We ran PBE0 on layered lithium cobalt oxide (R-3m) and found that its calculated E_g (direct) is 5.15 eV. We ran revPBE on rock-salt ytterbium monosulfide (Fm-3m) and found that its long-wavelength transverse optical (TO) phonon frequency is 200 cm⁻¹. In the lab, it shows a zone-centre TO phonon of 199 cm⁻¹ (IR). We ran vdW-DF2 on TmAu2 (I4/mmm) and found that its formation energy per atom is -0.95 eV per atom. When SrFe2As2 (Sr-122) (I4/mmm) is calculated with r2SCAN+rVV10, the unit-cell parameter a is 3.954 Å and the c-axis length is 12.564 Å. Experimentally, it has a = 3.929, c = 12.317 Å. We ran an optimally tuned hybrid with spin-orbit coupling on CsInTe2 (C2/c) (on the r2SCAN+rVV10 structure) and found that its calculated E_g (direct) is 2.69 eV. We ran HSE06 on CsCl-type cesium bromide and found that its static ε_r is 8.6. Experiment gives CsBr (Pm-3m) a static permittivity of 6.5 (CsCl type, at 970 kHz). We ran LDA on calcite calcium carbonate (R-3c) and found that its average volume per atom is 11.6 Å^3/atom. As measured, it has a volume of 12.14 Å³/atom (diffraction). When β-lead dioxide (P42/mnm) is calculated with MS2, the average volume per atom is 14.2 Å^3/atom. Measurements on it find a volume of 13.87 Å³/atom (diffraction). We ran optB86b-vdW on Cs2Ag2TiS4 (P42/mcm) and found that its unit-cell parameter a is 5.993 Å and its c-axis length is 13.596 Å. Experimentally, it has a = 6.024, c = 13.566 Å (153 K, diffraction). When NaYTe4O10 (P42/nbc) is calculated with HSE06+D3, the unit-cell parameter a is 8.849 Å and the c-axis length is 13.269 Å. Experiment gives it a = 8.934, c = 13.485 Å (298 K, diffraction). We ran r2SCAN+rVV10 on Cs2CO3 (P21/c) (remark: it relaxed far from the starting structure) and found that its unit-cell parameter a is 6.042 Å, its unit-cell parameter b is 10.082 Å, its c-axis length is 8.063 Å and its lattice angle β is 97.84 degrees. We ran optB86b-vdW on Sc3CrO6 (R-3) and found that its net magnetic moment μ is 0.30 μB per atom. When delafossite copper gallium oxide is calculated with HSE06+D3 (remark: the highest of several in any direction), the LO(Γ) frequency is 787 cm⁻¹. We ran r2SCAN+U on perovskite terbium manganite (remark: without LO-TO splitting) and found that its top zone-centre optical mode is 625 cm⁻¹. When it is measured, the highest zone-centre phonon is 612.2 cm⁻¹ (powder, polarized micro-Raman at room temperature). We ran PBEsol on LuCo3 (R-3m) and found that its average volume per atom is 13.4 Å^3/atom. We ran LDA on CdCl2-type manganese(II) chloride and found that its calculated E_g (direct) is 1.44 eV.